Calculated properties

Formula & Symmetry & System & Theory & Remark & Result & experiment \\
\hline
gallium orthovanadate (GaVO$_{4}$) & C2/m & - & RPA@r²SCAN & - & formation enthalpy -2.2 eV per atom & - \\
B1 Ca1 N3 Sr2 & P4/mmm & - & RPA@r²SCAN & - & formation enthalpy -1.1 eV per atom & - \\
SnMg2S3 & P3m1 & - & LDA & - & formation enthalpy -1.0 eV per atom & - \\
La4 O8 Pt1 & Cmmm & under 3 GPa pressure & r2SCAN & doubtful & harmonic average of the effective mass of holes over crystal directions 8.576 m₀ & - \\
ordered Sr$_{0.5}$Ca$_{0.5}$SnO$_{3}$ & P4/mmm & - & SCAN & - & mean atomic volume 13 Å^3/atom & - \\
ordered Rb$_{1.5}$K$_{0.5}$CuSb & Pm & - & r2SCAN & - & mean atomic volume 35 Å^3/atom & - \\
SnC2N2Se2 & P-1 & on the lattice of SnC2N2S2 & r²SCAN+rVV10 & - & harmonic average of the effective mass of holes over crystal directions 0.554 m₀ & - \\
C$_{5}$H$_{5}$NO$_{3}$S & P2$_{1}$/c & under 4 GPa pressure & LDA & - & m$_{e}$* 1.69 m₀ & - \\
Co5 Cu7 & Cmmm & - & SevenNet-l3i5 (machine-learned potential) & - & B$_{0}$ 199 GPa & - \\
Co1 Pd1 Rh6 & P4/mmm & - & PBEsol & - & isotropic aggregate V$_{P}$ 6.097 km/s; isotropic aggregate V$_{S}$ 3.374 km/s; Debye temperature from elastic wave velocities 472.1 K & - \\
La1 Lu1 N2 & P4/mmm & - & PBEsol & - & elastic modulus C$_{44}$ 97.96 GPa; ν (Hill average) 0.235; isotropic aggregate V$_{P}$ 5.526 km/s; isotropic aggregate V$_{S}$ 3.252 km/s; Debye temperature from elastic wave velocities 427.9 K & - \\
As2 Mg6 Mn1 & P$\bar{6}$2m & - & PET-OMat-S (machine-learned potential) & - & minimum optical phonon frequency ω$_{min}$ at the Γ point (imaginary modes negative) 71.20 cm-1 & - \\
LaPbO2Br & I4mm & - & r2SCAN & - & Debye temperature from elastic wave velocities 209.8 K & - \\
Cu2Sb-type MnAlGe & P4/nmm & -0.75% biaxial strain in the (001) plane & HISS & - & near-Fermi-level density of states (DOS, window half-width ≈ 0.2 eV) 0.290 states/eV per atom; spin polarisation in the vicinity of the Fermi level -45.77 %; largest local spin magnetic moment μ$_{spin}$ 3.530 μ_B & unstrained MnAlGe (P4/nmm): ordered moment = 1.4 μB (powder, for Mn, neutron diffraction) \\
Ba2 La1 O6 Ta1 & R$\bar{3}$ & - & r2SCAN & - & mean atomic volume 16 Å^3/atom & - \\
TaPd5Si & P4/mmm & - & LDA (VWN) & - & near-Fermi-level density of states (DOS, window half-width ≈ 0.2 eV) 0.741 states/eV per atom & - \\
Pt2 S4 Se2 Zr1 & P3m1 & - & LDA (VWN) & - & computed smallest direct gap 0.873 eV & - \\
Al2 Co1 Cr1 Pt2 Ti2 & P4mm & - & PBEsol+DMFT & - & highest long-lived on-site d-electron moment in the paramagnetic (PM) phase 0.566 μ_B; maximum instantaneous local moment of a d shell 1.889 μ_B; QP mass enhancement 1.522 & - \\
Na1 Sb1 Te2 & P1 & ordered P1 structure with 58% unlike-atom pairs & r2SCAN & - & mean atomic volume 33 Å^3/atom & - \\
Al1 Cu6 Ga1 O8 Pt1 & F$\bar{4}$3m & - & r2SCAN & - & near-Fermi-level density of states (DOS, window half-width ≈ 0.4 eV) 0.539 states/eV per atom; spin polarisation in the vicinity of the Fermi level -78.71 %; largest local spin magnetic moment μ$_{spin}$ 0.650 μ_B & - \\
Ba1 La1 N1 S1 & Pca2$_{1}$ & - & LDA & doubtful: it includes the strain energy of another functional's geometry & formation enthalpy -1.8 eV per atom & - \\
V$_{2}$Pt$_{2}$Se$_{7}$Te & P3m1 & no spin & HSE06+D3(BJ) & - & computed VBM–CBM gap 0.0 eV & - \\
Ag1 Pt4 Sb3 Sr2 & P$\bar{4}$m2 & - & N12 & - & computed VBM–CBM gap 0.0 eV & - \\
W3VCrN5 & R3m & - & r2SCAN & not the ground state & near-Fermi-level density of states (DOS, window half-width ≈ 0.2 eV) 0.498 states/eV per atom; spin polarisation in the vicinity of the Fermi level 35.08 %; largest local spin magnetic moment μ$_{spin}$ 2.797 μ_B & - \\
Ca2 Sb2 Se1 Sr2 & I4/mmm & cell parameters taken from Ba$_{2}$Ca$_{2}$Sb$_{2}$Se & LDA & - & harmonic average of the effective mass of holes over crystal directions 0.210 m₀ & - \\
B3 Mo1 V1 & C2/m & - & r2SCAN & - & formation enthalpy -0.6 eV per atom & - \\
In3 Ni4 Y2 & P$\bar{3}$m1 & - & AM05 & doubtful: it includes the strain energy of another functional's geometry & formation enthalpy -0.3 eV per atom & - \\
Hf2ZrTiO8 & C2/m & +0.5% biaxial strain in the (001) plane & r2SCAN & - & mean atomic volume 12 Å^3/atom & - \\
Fe2 In3 & P$\bar{3}$m1 & (0001) biaxial strain, ε = -1% & PBEsol & - & near-Fermi-level density of states (DOS, window half-width ≈ 0.2 eV) 0.539 states/eV per atom; spin polarisation in the vicinity of the Fermi level -48.17 %; largest local spin magnetic moment μ$_{spin}$ 2.228 μ_B; E$_{strained}$ − E$_{unstrained}$ 3.080 meV/atom; ⟨σ$_{∥}$⟩ (tension positive) -2.346 GPa & - \\
chalcopyrite silver thioaluminate & - & - & MS-PBEl & - & computed VBM–CBM gap 2.4 eV & band gap = 3.13 eV (single crystal, room-temperature gap) \\
Cd3HgS4 & Amm2 & +1.5% biaxial strain in the (010) plane, other dimensions held & r2SCAN & - & m$_{e}$* 0.13 m₀ & - \\
AgCu3Ga3 & I4mm & - & MS1 & doubtful: it includes the strain energy of another functional's geometry & formation enthalpy -0.1 eV per atom & - \\